Computed values

| compound | space group | system | theory | remark | result | experiment |
|---|---|---|---|---|---|---|
| SrTiH4 | #166 | P = 6 GPa | PET-MAD-S 1.6 (machine-learned potential) | - | frequency of the lowest Γ-point optical mode (negative values denote imaginary frequencies) 151.2 cm^-1 | - |
| CoTa | #221 | - | SCAN | not the ground state | density of electronic states g(E) within roughly 0.2 eV on either side of the Fermi level 0.319 states/eV per atom; average v_F 4.725 10⁵ m/s; spin polarisation near the Fermi level 26.35 %; largest local magnetic moment (spin contribution) 1.646 μ_B | - |
| C31H19N3 | #9 | -1.5% (001) biaxial strain | HSE06+D3(BJ) | - | calculated energy gap 3.2 eV | - |
| CsMgAlP2 | C2/m | - | HSEsol | - | calculated energy gap 2.2 eV | - |
| Fe2PtNi4 | Imm2 | - | PET-OMat-S (machine-learned potential) | - | shear modulus (VRH average) 82.88 GPa; Young's modulus (Voigt–Reuss–Hill average) 200.1 GPa; VRH Poisson's ratio 0.207; polycrystalline longitudinal sound velocity 4.553 km s⁻¹; v_t (polycrystal) 2.767 km s⁻¹; Debye temperature from elastic constants 399.0 K | - |
| TiNi7 | P-6m2 | - | GGA-PBEsol | - | density 8.794 g/cm^3; average nearest-neighbor distance ⟨d_NN⟩ 2.452 angstrom; a 4.977 angstrom; lattice parameter c 4.037 angstrom; mean distance between the titanium site and the 12 closest atoms 2.495 angstrom | - |
| Ni9InSn2 | P4/mmm | - | GGA-PBEsol | - | E_f -0.2 eV per atom | - |
| Ti2Zr2O | #123 | - | GGA-PBEsol | - | reflectance at 589 nm 61.65 %; refractive index at a wavelength of 589 nm 3.173; extinction coefficient at 589 nm 3.960; refractive index at a wavelength of 193 nm 1.064; extinction coefficient at 193 nm 1.854 | - |
| Fe5Co4Ni | #83 | +3% shear, axes [100] and [001] | GGA-PBEsol | - | total magnetic moment per atom 2.1 μ_B/atom | unstrained Fe5Co4Ni (alloy, Im-3m): saturation moment per atom = 2.126 μB (300 K, VSM saturation at room temperature) |
| C5H8F4N2O | #15 | +0.75% (001) biaxial strain | HSE06+D3(BJ) | - | calculated lowest direct band-gap energy E_dir 6.438 eV | - |
| Hf4MnFe3 | #123 | - | optPBE-vdW | - | total magnetic moment per atom 0.0 μ_B/atom | - |
| V2MoO8 | #35 | - | HSE | - | calculated energy gap 2.0 eV | - |